DFT results

| crystal | symmetry | method | remark | result | experimental value |
|---|---|---|---|---|---|
| NaTa(BO3)2 | R-3, rhombohedral | r2SCAN meta-GGA | - | density 4.88 g/cc; energy relative to competing phases 20 meV/atom; cohesive energy E_c 6.58 eV per atom | - |
| Cu3VO4 | I-42m, tetragonal | r2SCAN meta-GGA | - | optical dielectric constant calculated with r2SCAN 10.19 | - |
| Ba2Sc2Cu13 | P-3m1 | r2SCAN meta-GGA | - | volume per atom 19.7 A^3/atom | - |
| ThTeF2(10-1) slab | P2_1/m, monoclinic | HSE06, with the vacuum from r²SCAN+rVV10 | - | ionization energy (HSE06) 4.87 eV; depth of the HSE06 conduction band minimum below the vacuum level 2.47 eV | - |
| ZnTe, doped with 10^17.63 cm⁻³ Ag, grown at 720 °C with anion share 1 | - | VASP (PBEsol with hybrid band edges) | - | log₁₀(p/cm⁻³) 17.40; acceptor energy level 0.0820 eV; log₁₀ of the charge carried by compensating defects in e per cm³ 14.63; chemical-potential supersaturation -0.544 eV | - |
| Tl2MgS2(110) slab | Ibam, orthorhombic | r²SCAN+rVV10 | perhaps lowered by a distortion | surface energy γ 0.33 J/m^2 | - |
| Ni3VS4 | P-43m, cubic | DFT (PBE) | - | density 4.01 g/cc; energy relative to competing phases -37 meV/atom; cohesive energy E_c 4.61 eV per atom; D(E_F) 0.86 per eV per atom | - |
| BaCCl | C2/m, monoclinic | vdW-DF-cx | - | volume per atom 26.7 A^3/atom | - |
| Zn2P2O7 | Pmn2_1, orthorhombic | r2SCAN meta-GGA | - | density 2.93 g/cc; energy relative to competing phases 35 meV/atom; cohesive energy E_c 4.84 eV per atom | Zn2P2O7 (α, C2/c): density 4.13 g/cm³ (single crystal, X-ray density, X-ray diffraction) |
| Si: the Si(001) surface with 4 O added, structure f13b80 | - | Our DFT code (PBEsol) | - | total energy change from the initial state -1.81 eV | - |
| strained hexagonal BN (ε = (+2, +2)%) with C impurities at (-1,-2), (0,-1) and (0,0) on the boron sublattice and at (-1,-2), (0,-1) and (0,0) on the nitrogen sublattice | - | ΔSCF with r²SCAN | - | ground-state-to-triplet energy gap 1.77 eV | - |
| Sr3NPo(211) slab | Pm-3m, cubic | r²SCAN+rVV10 | - | WF 2.56 eV | - |
| Gd2CH2 | P-3m1 | r2SCAN meta-GGA | - | proportion of the equilibrium crystal habit covered by {0001} faces 35 % | - |
| ThTcRuP2 | P4/nmm, tetragonal | r2SCAN meta-GGA | - | volume per atom 16.8 A^3/atom | - |
| RbHo3Al10C10 | P63/mmc | r2SCAN meta-GGA | - | volume per atom 13.1 A^3/atom | - |
| CdI2(101) slab | P2_1/c, monoclinic | r²SCAN+rVV10 | perhaps lowered by a distortion | surface energy γ 0.18 J/m^2 | - |
| BaGaSn | P6_3/mmc, hexagonal | r²SCAN+rVV10 | - | density 5.75 g/cc; energy relative to competing phases -3 meV/atom; cohesive energy E_c 3.60 eV per atom; D(E_F) 0.44 per eV per atom | - |
| delta1-MoN(30-31) slab | - | r²SCAN+rVV10 | - | surface energy γ 2.23 J/m^2 | - |
| NaAlGe3O8 | P1 | r2SCAN meta-GGA | - | net magnetic moment μ 0.00 μB per atom | - |
| LuCu2ScO4 | P-3m1, trigonal | r2SCAN meta-GGA | - | volume per atom 13.6 A^3/atom | - |
| ThCoP(10-12) slab | P6_3/mmc, hexagonal | r2SCAN meta-GGA | on (10−12), nearest to Co | r²SCAN co-adsorption energy of adjacent CH4 fragments -0.46 eV | - |
| SmSI | R-3m, rhombohedral | rev-vdW-DF2 | - | density 5.26 g/cc; energy relative to competing phases 6 meV/atom | density 5.25 g/cm³ (rhombohedral, direct density measurement) |
| BaGd2CoO5 | Immm, orthorhombic | r²SCAN+U | - | volume per atom 14.3 A^3/atom | volume 14.26 Å³/atom (diffraction) |
| KAg2Si2(112) slab | I4/mmm, tetragonal | DFT (PBE) | - | surface energy γ 0.44 J/m^2 | - |
| LiSbTeO6 | P312, trigonal | optB86b-vdW | - | density 5.02 g/cc | - |
| Ge: the Ge(001) surface with 3 O and 2 H added, structure 0f3954 | - | Our DFT code (PBEsol) | - | total energy change from the initial state 0.78 eV | - |
| Sr5Ge3 | I4/mcm, tetragonal | DFT (PBE) | - | density 4.10 g/cc; energy relative to competing phases 3 meV/atom; cohesive energy E_c 2.96 eV per atom; D(E_F) 0.37 per eV per atom | - |
| CsAu2Ge2 | I4/mmm, tetragonal | DFT (PBE) | - | formation energy -0.15 eV per atom | - |
| Si2O3Cl2 | C2, monoclinic | optB86b-vdW | - | volume per atom 21.5 A^3/atom | Si2O3Cl2 (R-3): volume 20.34 Å³/atom (291 K, diffraction) |
| RbLaO2 | R-3m | HSE06 hybrid DFT | - | theoretical minimum direct band gap 4.86 eV | - |
| TlCuSc2Se4 | R3m, rhombohedral | HSE06 hybrid DFT | - | theoretical bandgap 1.29 eV | - |
| PdPt3S4(121) slab | P4_2/m, tetragonal | r²SCAN+rVV10 | - | surface energy γ 1.27 J/m^2 | - |